Simulation summary

Crystal	Symmetry	System	Theory	Remark	Result	lab value
intermetallic NiFe	-	(110) film, about 10 Å thick, with manganese in place of the outermost iron	PBE	-	electronic density of states near the Fermi level (within about 0.2 eV) 0.801 states/eV per atom; maximum spin magnetic moment on a single atom 3.702 μ_B	-
half-Heusler FeSbTi	-	(110) face, 4.2 Å thick	BLYP	doubtful: it includes the strain energy of another functional's geometry	surface energy 1.02 J m⁻²	-
4H-CSi	P63mc	(10-10) face, 5.4-Å-thick slab passivated with hydrogen	PBEsol+D3(BJ)	-	CBM depth below vacuum 1.84 eV	-
intermetallic RhCu2Ag	P2/m	-	revTPSS	doubtful: it includes the strain energy of another functional's geometry	formation enthalpy 0.17 eV per atom	-
intermetallic IrCu3Al5	Imm2	(010) face, 19.5 Å thick	PET-OMat-S (machine-learned potential)	-	surface energy 1.12 J m⁻²	-
NbW2MoSe8 (niobium tungsten molybdenum selenide)	Pmm2	-	PBE+D3(BJ)	-	electronic density of states near the Fermi level (within about 0.4 eV) 0.266 states/eV per atom	-
InTe (indium telluride)	Fm-3m	(001) face, 18.5 Å thick	PBE	doubtful: it includes the strain energy of another functional's geometry	surface energy 0.11 J m⁻²	-
Al2NP	P3m1	(11-20) face, 3.5 Å thick	HSEsol	-	computed band gap 3.52 eV	-
GeS4Se4SiSn2	C2	-	MACE-MPA-0 (machine-learned potential)	-	bulk modulus B 16 GPa	-
rutile O2V	P42/mnm	(100) face, 11.4 Å thick	PBEsol	-	net magnetization 0.33 Bohr magnetons per atom	-
CGe3	P3m1	bismuth atom occupying a germanium lattice site (BiGe) (site 6 of 6), 1/24 substitution	PBE+D3(BJ)	-	electronic density of states near the Fermi level (within about 0.4 eV) 0.236 states/eV per atom	-
intermetallic Ir4Pd	C2/m	-	PET-OMat-S (machine-learned potential)	-	shear modulus (VRH average) 158.2 GPa; Young's modulus (Voigt–Reuss–Hill average) 400.4 GPa; VRH Poisson's ratio 0.266; longitudinal acoustic velocity (polycrystalline average) 4.997 km/s; transverse wave speed c_T in a polycrystalline solid 2.823 km/s; Debye temperature from elastic wave velocities 382.1 K	-
TiO2	P6222	(10-11) surface, 3.9 Å film	SevenNet-0 (machine-learned potential)	-	surface energy 0.55 J m⁻²	TiO2 (rutile, P42/mnm): mean surface energy = 2.2 J/m² (anhydrous surface)
cubic F6K2Si	-	-	PET-OMat-S (machine-learned potential)	-	cell volume per atom 15.6 Å3/atom	volume = 14.95 Å³/atom (298 K, diffraction)
CaGa2Sb2 (calcium gallium antimonide)	R-3m	neutral gallium vacancy (VGa), 35 atoms per supercell, pure elements as reference	LAK	doubtful: it includes the strain energy of another functional's geometry	ΔE_f 1.62 eV	-
RbCd4As3	R-3m	(11-20) surface, 4.5 Å film	r²SCAN	-	computed band gap 1.35 eV	-